compound	space group	case	functional	remark	V/N [Å³/atom]	experiment
SnSi5Ge6	P3m1, trigonal	biaxial ε∥ = +1.5%, (0001) plane	SevenNet-l3i5 (machine-learned potential)	-	24	-
MgZnO2	P4/mmm, tetragonal	[110] axis strained uniaxially by -1.6%	vdW-DF-cx	-	10	-
TaWMoRu	F-43m	+2% biaxial strain in the (001) plane	AM05	-	16	-
delta-WN	-	biaxial ε∥ = -3%, (0001) plane	PBEsol	-	10	unstrained WN (P-6m2): volume = 10.23 Å³/atom (diffraction)
InC6	P6/mmm, hexagonal	-	PET-OMat-S (machine-learned potential)	-	17	-
InAl2As3	C222, orthorhombic	[010] axis strained uniaxially by +1.6%	MACE-MPA-0+D3(BJ) (machine-learned potential)	-	25	-
ZnTe	F-43m	-1.5% biaxial strain in the (001) plane	Stillinger-Weber (force field)	-	28	unstrained ZnTe (F-43m): volume = 28.22 Å³/atom (diffraction)
WMoSe2Te2	P-6m2, hexagonal	-	LDA	-	22	-
BaSrTi2O6	Fm-3m, cubic	-	PBE	-	13	-
fcc Zr	-	-	LDA	-	22	Zr (Im-3m): volume = 23.72 Å³/atom (diffraction)
CdZnSeTe	R3m, rhombohedral	biaxial ε∥ = +0.8%, (0001) plane	PBE	-	30	-
Hg2Cd2S3Se	P3m1, trigonal	biaxial ε∥ = -0.5%, (11-20) plane	SevenNet-0 (machine-learned potential)	-	27	-
GeSi3C3Sn	P3m1	+1.5% biaxial strain in the (10-10) plane	PBEsol	-	14	-
InAlPAs	Pmm2, orthorhombic	-	MACE-MPA-0 (machine-learned potential)	-	25	-
Pb3CdTe4	Imma, orthorhombic	-	GFN1-xTB (tight binding)	-	30	-
TiSi2O6	C2, monoclinic	-	MACE-MPA-0 (machine-learned potential)	-	15	-
Cd4Hg4S7Se	Pm, monoclinic	biaxial ε∥ = +1%, (001) plane	SevenNet-0 (machine-learned potential)	-	27	-
cubic SrHfO3	Pm-3m, cubic	-	LDA	-	13	-
Cr5P4I4	P3m1, trigonal	biaxial ε∥ = +3%, (0001) plane	PBEsol	-	22	-
MnNiAsBr	P3m1, trigonal	at 4 GPa	PET-OMat-S (machine-learned potential)	-	17	-
Mo2SSe3	P-3m1, trigonal	P-3m1-ordered, unlike-pair fraction 5%	r2SCAN+rVV10	-	20	-
fcc Fe	Fm-3m	-	PBEsol	not the ground state; doubtful	10	volume = 11.89 Å³/atom (diffraction)
BaSrNb2O6	Fm-3m, cubic	-	PBEsol	-	13	-
Ti2MoPtSi4	Pm	at 16 GPa	PET-MAD-S 1.6 (machine-learned potential)	-	14	-